{"formula": "gamma-FeTiH₂", "sg": "Cmmm", "case": "no spin", "xc": "PBE", "bulk modulus B0 [GPa]": 195}
{"formula": "NH3BH3", "sg": "Pmn21", "experimental value": "volume = 8.22 Å³/atom (200 K, diffraction)", "xc": "PBE", "V/N [Å³/atom]": 9.1}
{"formula": "CuHgTeI", "sg": "Pmc21", "xc": "r2SCAN+rVV10", "D_calc [g/cm³]": 7.03, "cohesion energy [eV per atom]": 2.39}
{"formula": "MoCoTeO₆", "sg": "P2₁2₁2", "experimental value": "ordered moment = 3.59 μB (for Co, 2 K, powder neutron diffraction)", "xc": "r2SCAN+rVV10", "maximum local magnetic moment [μB]": 2.55, "magnetization [T]": 0.00}
{"formula": "CrU₂", "sg": "P6/mmm", "case": "no spin", "xc": "r2SCAN", "D_calc [g/cm³]": 17.83, "cohesion energy [eV per atom]": 4.65, "density of states at the Fermi level [per eV per atom]": 1.155}
{"formula": "Cd₂Ba₃O₃S₂", "sg": "R3m", "case": "start: r²SCAN", "xc": "G0W0@r2SCAN", "min. Eg^dir (G0W0, r2SCAN start) [eV]": 3.59, "Eg,dir − Eg (G0W0 on r2SCAN) [eV]": 0.20}
{"formula": "Lu₂YbO₄", "sg": "Fd3̄m", "xc": "r2SCANh", "V/N [Å³/atom]": 14.9}
{"formula": "Re₃TlTe₄Cl₂", "sg": "I4̄m2", "xc": "r2SCAN+rVV10", "net magnetic moment μ [Bohr magnetons per atom]": 0.00}
{"formula": "CsH₄BO₄", "sg": "I4̄", "xc": "PBE", "D_calc [g/cm³]": 2.68, "cohesion energy [eV per atom]": 4.35}
{"formula": "Fe₃Ba₆Ge₅Te₅", "sg": "R3̄m", "case": "transition: Curie", "xc": "PBE linear response, mean field", "TC^MFA (linear response) [K]": 1097}
{"formula": "NbLi₃O₄", "sg": "I4̄2m", "case": "no spin", "xc": "r2SCAN", "G [GPa]": 34, "Young's modulus (Y) [GPa]": 87}
{"formula": "Cr2F5", "sg": "C2/m", "experimental value": "Cr2F5 (C2/c): ordered moment = 2.66 μB (for Cr, 2 K, neutron powder diffraction)", "xc": "r2SCAN+U", "maximum local magnetic moment [μB]": 2.93, "magnetization [T]": 0.00, "E(lowest non-FM order) − E(FM) [meV per magnetic atom]": -57.4}
{"formula": "AlGa₃CaSr", "sg": "P3m1", "xc": "r2SCAN", "formation enthalpy [eV per atom]": -0.51}
{"formula": "MgBe2As2", "sg": "P-3m1", "xc": "r2SCAN", "formation enthalpy [eV per atom]": -0.44}
{"formula": "K5Co3O8", "sg": "I-4", "xc": "HSE06", "Eg (HSE06) [eV]": 2.89}
{"formula": "Al₃TlTe₅", "sg": "Cm", "xc": "HSEsol", "calculated Eg^dir [eV]": 1.75, "D_calc [g/cm³]": 5.01, "formation energy ΔEcp relative to the most competing phases [meV atom⁻¹]": 29}
{"formula": "CrNb₂B₆", "sg": "P6/mmm", "xc": "r2SCAN", "D_calc [g/cm³]": 6.33, "formation energy ΔEcp relative to the most competing phases [meV atom⁻¹]": 0, "cohesion energy [eV per atom]": 6.58, "density of states at the Fermi level [per eV per atom]": 0.24}
{"formula": "Re₅CeB₄", "sg": "P2/m", "xc": "r2SCAN", "bulk modulus B0 [GPa]": 254}
{"formula": "Te₂SO₇", "sg": "Pmn2₁", "xc": "r2SCAN+rVV10", "calculated energy gap of a single layer in vacuum [eV]": 4.03}
{"formula": "GaCsHP₃O₁₀", "sg": "P2/c", "experimental value": "volume = 14.36 Å³/atom (295 K, diffraction)", "xc": "r2SCAN", "V/N [Å³/atom]": 14.5}
{"formula": "Th₇B₂C₃", "sg": "Pm", "xc": "r2SCAN", "net magnetic moment μ [Bohr magnetons per atom]": 0.00}
{"formula": "Pb₃SiO₅", "sg": "R3", "xc": "r2SCAN+rVV10", "net magnetic moment μ [Bohr magnetons per atom]": 0.00}
{"formula": "PaRbS₃", "sg": "Pm3̄m", "xc": "r2SCAN", "formation enthalpy [eV per atom]": -1.83}
{"formula": "Mg₂TiO₆Te", "sg": "R3̄", "xc": "r2SCAN+rVV10", "V/N [Å³/atom]": 12.4}